| Crystal | Symmetry | System | Theory | Remark | Result | experiment |
|---|---|---|---|---|---|---|
| α-Cr | - | (001) plane strained biaxially by +1% | LDA | - | density of states within about 0.2 eV of the Fermi level 0.690 states/eV per atom; mean Fermi velocity 5.426 10⁵ m/s; energy relative to the unstrained cell 4.152 meV/atom; mean in-plane stress, positive in tension 6.018 GPa | - |
| paramelaconite (Cu$_4$O$_3$) | - | [100] axis strained uniaxially by +1.5% | r²SCAN | - | density of states within about 0.4 eV of the Fermi level 0.180 states/eV per atom; spin polarisation near the Fermi level -6.67 %; largest spin moment on one atom 0.625 μB; energy relative to the unstrained cell 1.127 meV/atom; uniaxial stress, positive in tension 1.999 GPa | Cu4O3 (I41/amd): ordered moment 0.46 μB (for Cu, on Cu²⁺, the only magnetic site, by neutron diffraction, on a natural single crystal) |
| Na$_3$InCl$_6$ | R3 | - | PBEsol+SOC | - | volume 25 Å³ per atom | - |
| Y$_2$AuZn$_3$ | P4mm | - | r²SCAN | - | lowest optical phonon at the zone centre (negative if imaginary) 64.27 cm⁻¹ | - |
| Sr3NiPtO6 | R-3c | - | PBEsol+DMFT | - | largest lasting moment of a d shell in the paramagnet 1.911 μB; largest instantaneous moment of a d shell 1.938 μB | - |
| Al3NiS6 | R-3 | on the lattice of V3NiS6 | HSE06 | - | largest spin moment on one atom 1.281 μB | - |
| Au7Pt | I4/mmm | - | HSE06 | - | density of states within about 0.2 eV of the Fermi level 0.292 states/eV per atom | - |
| CdHfO$_3$ | R32 | R3 configuration, 12% heteroatomic pairs | HSE06 | - | volume 14 Å³ per atom | - |
| VZr$_2$Pt$_2$S$_{10}$ | P$\bar{3}$m1 | - | rev-vdW-DF2 | - | magnetic moment 0.1 μB per atom | - |
| Cd$_2$SnMg$_2$Se$_5$ | I4mm | - | MACE-MPA-0 (machine-learned potential) | - | volume 24 Å³ per atom | - |
| Al$_4$SnGeTe$_2$ | I$\bar{4}$ | [110] axis strained uniaxially by -2.4% | HSE06 | - | volume 28 Å³ per atom | - |
| Pb$_3$Mg$_2$Se$_5$ | R$\bar{3}$m | (11$\bar{2}$0) plane strained biaxially by -1% | HSE06 | - | strain normal to the (11-20) plane 0.897 % | - |
| ZrMoSi | P-62m | - | PET-OMat-S (machine-learned potential) | - | formation energy -0.7 eV per atom | - |
| Na3SbTe4 | Cmmm | - | PET-MAD-S 1.6 (machine-learned potential) | doubtful: it relaxed to a cell whose proportions differ from the given one's by over 8% | bulk modulus 32 GPa | - |
| Sr$_2$CaCoS$_6$ | P2$_1$/c | FM | r²SCAN | - | lattice constant a 5.685 Å; lattice constant b 7.420 Å; lattice constant c 11.69 Å; density 3.498 g/cm³; mean distance to the nearest neighbour 2.471 Å; β of the conventional cell 116.1 ° | - |
| Cd$_2$As$_3$I | C2/c | (010) plane strained biaxially by +2% | PBEsol | - | hole mass (harmonic mean over directions) 0.519 m_e; energy relative to the unstrained cell 3.729 meV/atom; mean in-plane stress, positive in tension 1.222 GPa | - |
| K$_7$Li$_5$Sb$_4$O$_{16}$ | P2 | - | r²SCAN | - | lowest optical phonon at the zone centre (negative if imaginary) -48.00 cm⁻¹; mean electronic relative permittivity 2.987; long-wavelength refractive index (mean over directions) 1.728 | - |
| Pb$_2$Mg$_2$SSe$_3$ | P4mm | - | PET-OMAD-S (machine-learned potential) | - | bulk modulus 50 GPa | - |
| ZrSeTe | C2 | - | rev-vdW-DF2 | doubtful: it relaxed to a cell whose proportions differ from the given one's by over 8% | density of states within about 0.4 eV of the Fermi level 0.244 states/eV per atom; energy relative to the C2/m order 5.486 meV/atom | - |
| CaMgTi$_4$O$_{10}$ | Amm2 | - | Hartree-Fock | - | computed band gap 14.2 eV | - |
| MnFeSn | Pnma | (001) plane strained biaxially by -1.2% | HSE06 | - | magnetic moment 2.1 μB per atom | - |
| Zr$_3$NbFe$_2$ | P4/mmm | - | r²SCAN | - | volume 17 Å³ per atom | - |
| RuCuAl3 | I4mm | - | MS2 | - | density of states within about 0.2 eV of the Fermi level 0.208 states/eV per atom | - |
| Hf$_2$Ir$_3$Ni$_4$ | C2/m | - | PET-OMat-S (machine-learned potential) | - | volume 15 Å³ per atom | - |